Calculated properties

Q: What does r2SCAN+D4 give for Na$_2$ZnGe$_2$S$_6$ (Cc)?
A: The enthalpy of formation is -0.85 eV/atom.

Task: estimate the CAM-B3LYP result for cubic rubidium hexabromotellurate (structure relaxed with r2SCAN+rVV10).
Answer: calculated band-gap energy 4.79 eV
When it is measured, the optical gap is 2.07 eV (powder, UV-visible absorption edge).

Q: What does PBEsol give for enargite-type copper thiophosphate?
A: The calculated band-gap energy is 1.04 eV.

Q: What does r2SCAN-L give for B2 TiRu?
A: The enthalpy of formation is -0.78 eV/atom.
In experiments on TiRu (Pm-3m), the formation enthalpy is -154 kJ/mol (calorimetry).

Q: What does r2SCAN+D4 give for grossular (Ca$_3$Al$_2$Si$_3$O$_{12}$)?
A: The calculated E$_g$^dir is 5.92 eV.

Q: What does vdW-DF2 give for monoclinic europium phosphate?
A: The enthalpy of formation is -2.88 eV/atom.
In the lab, it shows a formation enthalpy of -1870 kJ/mol (powder, 298 K, oxide melt solution calorimetry).

Task: estimate the LDA result for aluminum (Fm$\bar{3}$m).
Answer: aggregate shear modulus 33.5 GPa, Young's modulus (isotropic average) 88.8 GPa, polycrystalline Poisson's ratio ν 0.327, second-order elastic constant C$_{11}$ 124 GPa, second-order elastic constant C$_{12}$ 65.9 GPa and second-order elastic constant C$_{13}$ 65.9 GPa
When it is measured, the shear modulus is 27.2 GPa (A1 (fcc), polycrystal), the Young's modulus is 70 GPa (fcc), the Poisson's ratio is 0.34, the C11 is 106.8 GPa (fcc, 298 K) and the C12 is 60.4 GPa (at room temperature, on a single crystal).

Task: estimate the OFR2 result for rocksalt hafnium nitride (Fm$\bar{3}$m).
Answer: aggregate shear modulus 160 GPa, Young's modulus (isotropic average) 407 GPa, polycrystalline Poisson's ratio ν 0.267, second-order elastic constant C$_{11}$ 628 GPa, second-order elastic constant C$_{12}$ 123 GPa and second-order elastic constant C$_{13}$ 123 GPa
When it is measured, the shear modulus is 202 GPa (cubic), the Young's modulus is 411 GPa (rock salt), the Poisson's ratio is 0.25 (cubic), the C11 is 679 GPa (295 K, neutron scattering) and the C12 is 119 GPa (295 K, neutron scattering).

Q: What does HSE06 give for LBO (lithium triborate)?
A: The V/N is 8.9 A^3/atom.
Experiment gives it a volume of 8.98 Å³/atom (123 K, diffraction).

Task: estimate the PBE result for cubic nickel disulfide.
Answer: compression modulus 95 GPa
In the lab, it shows a bulk modulus of 109 GPa (vaesite, isothermal, linear P-V fit to 4 GPa, static compression).

Q: What does BEEF-vdW give for spinel LiTi2O4 (Fd-3m)?
A: The net spin moment is 0.00 Bohr magnetons per atom.

Task: estimate the RPBE result for Mg$_7$Si$_4$O$_{14}$(OH)$_2$ (C2).
Answer: a-axis length 10.466 Å, lattice parameter b 11.855 Å, unit cell dimension c 5.779 Å and lattice parameter β 126.37 °

Q: What does vdW-DF2 give for ferroselite (iron diselenide)?
A: The net spin moment is 0.00 Bohr magnetons per atom.

Q: What does SCAN give for 2H-SnS2 (P-3m1)?
A: The V/N is 24.0 A^3/atom.

Q: What does r2SCANh give for CsSmCdSe$_3$ (Cmcm)?
A: The V/N is 32.9 A^3/atom.
In the lab, CsSmCdSe3 (Cmcm) shows a volume of 31.66 Å³/atom (153 K, diffraction).

Q: What does rev-vdW-DF2 give for rocksalt rubidium hydride (Fm$\bar{3}$m)?
A: The a-axis length is 5.962 Å.
As measured, it has a = 6.037 Å (rock salt, X-ray diffraction).